First-principles data

Task: estimate the optB88-vdW result for tetragonal C3Si7 in I-4m2 (remark: doubtful: it includes the strain energy of another functional's geometry).
Answer: ΔE_f 0.72 eV per atom

Q: What does DFT-PBEsol give for Fe3C in Pnma (-2.4% biaxial strain in the (001) plane)?
A: The density of states within about 0.4 eV of the Fermi energy is 1.030 states/eV per atom, the spin polarization P close to the Fermi level is -1.88 %, the largest atomic spin magnetic moment is 1.691 μ_B and the mean biaxial stress (tension positive) is -9.115 GPa.

Task: estimate the DFT-r2SCAN result for Cu3Au-type PaIr3 (-1.2% biaxial strain parallel to (001)).
Answer: wavenumber of the lowest-lying optical phonon at the Brillouin zone centre (negative if imaginary) 127.1 1/cm

In experiments on WSe2 (P63/mmc) at ambient pressure, the volume is 20.15 Å³/atom (diffraction).
Task: estimate the MACE-MPA-0+D3(BJ) (machine-learned potential) result for 2H-WSe2 in P63/mmc (at 6 GPa).
Answer: volume per atom 19.0 Å³/atom

Task: estimate the DFT-r2SCAN result for WAsI in P-6m2 (remark: doubtful: it includes the strain energy of another functional's geometry).
Answer: ΔE_f 0.49 eV per atom

Task: estimate the PBE+D3(BJ) result for monoclinic HfPtS4 in P2/m (+1.6% biaxial strain parallel to (001)).
Answer: volume per atom 20.3 Å³/atom

Task: estimate the GW (G0W0 from PBE) result for cubic barium aluminum tantalate in Fm-3m.
Answer: computed electronic band gap 5.21 eV

Task: estimate the DFT-r2SCAN result for monoclinic Nb3AsP2 in Cm (Cm-ordered, unlike-pair fraction 42%) (remark: doubtful: it includes the strain energy of another functional's geometry).
Answer: ΔE_f -0.95 eV per atom

Task: estimate the PBE+U result for tetragonal ordered Cs0.5Rb1.5VF6 in P-4m2.
Answer: magnetic moment 0.11 μ_B/atom

Q: What does DFT-PBEsol give for Pb2ZnSTe2 in P3m1?
A: The hole effective mass m_h* harmonically averaged over directions is 0.503 mₑ.

In experiments on unstrained BN (phase not stated), the band gap is 6.0 eV (indirect).
Task: estimate the GW (G0W0 from PBE) result for wurtzite boron nitride (+1.5% [0001] uniaxial strain, lateral dimensions fixed).
Answer: computed electronic band gap 6.68 eV

Task: estimate the DFT-PBE result for AgCuCl2 in P3m1 (+3.6% biaxial strain in the (0001) plane).
Answer: hole effective mass m_h* harmonically averaged over directions 0.847 mₑ, energy relative to the unstrained structure 6.114 meV atom⁻¹ and mean biaxial stress (tension positive) 1.306 GPa

Q: What does PET-OMat-S (machine-learned potential) give for orthorhombic TiWAs2 in Imm2 (+1% biaxial strain parallel to (010))?
A: The wavenumber of the lowest-lying optical phonon at the Brillouin zone centre (negative if imaginary) is 136.5 1/cm.

Q: What does DFT-PBE give for tetragonal Cu2PbTiSe4 in I-4?
A: The hole effective mass m_h* harmonically averaged over directions is 0.569 mₑ.

Experiment gives Al (Fm-3m) a volume of 16.60 Å³/atom (diffraction).
Task: estimate the DFT-r2SCAN result for hcp aluminum.
Answer: volume per atom 16.0 Å³/atom

Task: estimate the DFT-PBE result for Ba6GeN2Te in P-6m2 (-1% biaxial strain in the (0001) plane).
Answer: volume per atom 33.3 Å³/atom